Computed values

La2NaNbO6 (space group R3) | PBEsol | static permittivity 20.7
Ca2PdPtH8 (space group C2/m) | PBEsol | static permittivity 15.7
lanthanum indate (LaInO3) (space group P6_3/mmc), -1% uniaxial strain along [11-20] | r2SCAN | static permittivity 19.2; vs experimental value: unstrained LaInO3 (orthorhombic perovskite, Pnma): static permittivity 23.7 (single crystal)
tellurium dioxide (TeO2) (space group Fdd2) | r2SCAN | static permittivity 17.3; vs experimental value: TeO2 (P41212): static permittivity 23.4 (single crystal, 298 K)
Ag2Cl2CsI (space group P2_1/m) | PBEsol | static permittivity 7.5
Al2K2Po3Te (space group Fmm2) | PBEsol | static permittivity 11.3
As2Ga7P5 (space group R3m), on the lattice of Al7P5As2 | PBEsol (remark: doubtful) | static permittivity 13.7
Ge5N8Sn (space group Pm) | PBEsol | static permittivity 11.8
Al4InN5 (space group Imm2) | PBEsol | static permittivity 9.3
magnesium silicon nitride (MgSiN2) (space group I-42d), at 15 GPa | r2SCAN | static permittivity 8.0; vs experimental value: MgSiN2 (Pna21) at ambient pressure: static permittivity 9.5 (powder)
CsK2O8P2Sc (space group P-3m1), +1.2% uniaxial strain along [11-20] | r2SCAN | static permittivity 9.5
Ag2Al2SSe2Te (space group C2) | PBEsol (remark: doubtful) | static permittivity 9.9
lutetium pyrosilicate (Lu2Si2O7) (space group C2/m), +1.5% biaxial strain in the (100) plane | PBEsol | static permittivity 9.1
Al2As3In2P (space group Cm) | r2SCAN (remark: doubtful) | static permittivity 11.7
hexagonal BaBr2 (space group P-62m) | r2SCAN | static permittivity 11.7
Ge3HfO12Sr4 (space group P-1) | PBEsol | static permittivity 25.4